First-principles data

| compound | symmetry | case | theory | remark | result | experiment |
|---|---|---|---|---|---|---|
| orthorhombic LaYO3 | Pnma | Zr on La's site | r²SCAN with HSE06 band edges | - | PL FWHM (300 K, hole capture, initial charge 0) 0.68 eV | - |
| Sc3GaO6 | R-3 | Mg on Ga's site, site 3b at 0 0 0.5, in the growth that favours it most | r²SCAN with HSE06 band edges | further charges may be stable | defect formation energy at mid-gap -0.12 eV | - |
| AgCuIn$_2$Se$_4$ | I$\bar{4}$, tetragonal | (110) face, top layer CuInSe$_2$, then Se, from the bulk band edges | r²SCAN+rVV10 | - | ionization energy 5.28 eV | - |
| monoclinic hafnium oxide | P2$_1$/c, monoclinic | C$_{\mathrm{O}}$–Li$_{\mathrm{i}}$ center | hybrid DFT (HSE06) | - | M$_{tot}$ (q = +1) 0 μB; M$_{tot}$ (q = 0) 1 μB; M$_{tot}$ (q = -1) 0 μB | - |
| Ag$_2$MgGeO$_4$ | I$\bar{4}$, tetragonal | (100) face, top layer O, then O and Ag$_2$MgGe | DFT (r2SCAN) | - | specific surface energy 1.01 J/m² | - |
| Tm$_3$B$_5$O$_{12}$ | Pmna, orthorhombic | H$_{\mathrm{i}}$ defect | r²SCAN with HSE06 band edges | 4f levels left out | (+/-) level relative to the valence band maximum 5.04 eV; (+/-) level's depth below the conduction band minimum 2.13 eV | - |
| Sr$_6$Zn$_2$N | P2$_1$/c, monoclinic | (010) face, top layer Sr, then Sr and Zn | DFT (r2SCAN) | - | specific surface energy 0.46 J/m² | - |
| LaRu2As2 | I4/mmm | dilute Si solute | DFT (r2SCAN) | it replaces As | enthalpy of solution at saturation 0.23 eV; solute misfit volume -2.8 Å³ per solute atom | - |
| m-zirconia | - | N$_{\mathrm{O}}$–N$_{\mathrm{O}}$ center | hybrid DFT (HSE06) | - | (4+/3+) level relative to the valence band maximum 1.56 eV; (4+/3+) level's depth below the conduction band minimum 3.65 eV; (3+/2+) level relative to the valence band maximum 2.28 eV; (3+/2+) level's depth below the conduction band minimum 2.93 eV; (2+/+) level relative to the valence band maximum 2.58 eV; (2+/+) level's depth below the conduction band minimum 2.62 eV | - |
| monoclinic aluminum niobate | C2/m, monoclinic | Si$_{\mathrm{Al}}$ defect | hybrid DFT (HSE06) | further charges may be stable | (+/0) level relative to the valence band maximum 4.06 eV; (+/0) level's depth below the conduction band minimum 0.61 eV | - |
| bixbyite scandium oxide | - | Si$_{\mathrm{Sc}}$–V$_{\mathrm{O}}$ center | PBE0 | - | (3+/2+) level relative to the valence band maximum 4.08 eV; (2+/+) level relative to the valence band maximum 4.49 eV; (+/-) level relative to the valence band maximum 5.15 eV; (-/3-) level relative to the valence band maximum 5.61 eV | - |
| 6H-perovskite Ba$_3$MgSb$_2$O$_9$ | - | (10$\bar{1}$0) face, top layer half a plane of Ba$_2$Mg$_2$, then O | DFT (r2SCAN) | - | filled surface-state position with respect to the VB maximum 0.29 eV; empty surface state depth below E$_C$ 0.43 eV; mean of the two principal surface stresses (tension positive) -0.6 N/m | - |
| intermetallic DyFe₄Al₈ | I4/mmm | (110) slab, terminated by 2 Fe over 2 Al | DFT (r2SCAN) | - | work function Φ 4.03 eV | - |
| Ga$_2$Te$_3$ (gallium(III) telluride) | Cc, monoclinic | Te$_{\mathrm{i}}$ defect | r²SCAN+rVV10 with HSE06 band edges | further charges may be stable | (2+/0) level relative to the valence band maximum 0.04 eV; (2+/0) level's depth below the conduction band minimum 1.31 eV; (0/2-) level relative to the valence band maximum 1.26 eV; (0/2-) level's depth below the conduction band minimum 0.08 eV | - |
| NiPtF$_2$ | R$\bar{3}$m, rhombohedral | (0001) face, top layer F, then Ni | r²SCAN+rVV10 | - | work function Φ 6.54 eV | - |
| MgZn3S4 | I-42m | - | r²SCAN with HSE06 band edges | - | p-type limit of E$_F$ − E$_V$ -0.10 eV; n-type pinning energy below the conduction band minimum 0.12 eV | - |
| InGaS3 | Cmc21 | - | r²SCAN+rVV10 | - | calculated smallest direct gap 2.38 eV | InGaS3 (P61): band gap = 2.73 eV (imaging spectroscopic ellipsometry) |
| defect chalcopyrite CdAl2Te4 | I-4 | Te on Al's site, site 2b at 0 0 0.5, in the growth that favours it most | r²SCAN+rVV10 with HSE06 band edges | - | defect formation energy at mid-gap 1.51 eV | - |
| BaMgO2 | Cmcm | Cr on Mg's site | r²SCAN with HSE06 band edges | - | unpaired-spin count for q = +4 0.00; unpaired-spin count for q = +3 1; unpaired-spin count for q = +2 2; unpaired-spin count for q = +1 3; unpaired-spin count for q = 0 4; unpaired-spin count for q = -1 5 | - |
| Ca$_4$Al$_2$Si$_2$O$_{11}$ | C2, monoclinic | neutral V$_{\mathrm{O}}$ defect, site 4c at 0.17 0.95 0.52, O-rich | DFT (r2SCAN) | - | defect formation energy (no ionic relaxation) 6.12 eV; change in net magnetic moment 0.0 μB | - |
| GeAs$_2$O$_4$ | P2$_1$/c, monoclinic | electron trapped by its own lattice distortion | DFT (r2SCAN) | - | energy gain of the trapped state over the delocalized state 1.01 eV; trap level below the conduction band edge 3.00 eV; lattice distortion energy 1.99 eV; activation energy for hopping 0.80 eV | - |
| LaMnN$_2$ | Pmmn, orthorhombic | (101) face, top layer La, then MnN, from the bulk band edges | hybrid DFT (HSE06) | The ionisation energy lies outside the usual range, so it may be wrong | ionization energy 2.09 eV | - |
| HfSiO4 | I41/amd | N on O's site next to N on O's site | hybrid DFT (HSE06) | - | metastable (0/-) level relative to the valence band maximum 3.79 eV; metastable (0/-) level's depth below the conduction band minimum 3.45 eV; metastable (-/2-) level relative to the valence band maximum 3.10 eV; metastable (-/2-) level's depth below the conduction band minimum 4.14 eV | - |
| Sr6SnO8 | Fm-3m | O vacancy, site 24e at 0.21 0 0 | r²SCAN with HSE06 band edges | further charges may be stable | zero-phonon line energy E$_{ZPL}$ for capture of a hole by the defect with charge +1 2.48 eV; E$_{rel}$ (h⁺ capture at q = +1) 0.96 eV; average vibrational quantum for hole capture by a center of charge +1 43 meV; Huang–Rhys factor S (lower bound, hole capture, q = +1) 22.6; classical barrier ΔE$_b$ for non-radiative hole capture in the +1 charge state 0.60 eV; emission peak energy for radiative hole capture in charge state +1 1.52 eV | - |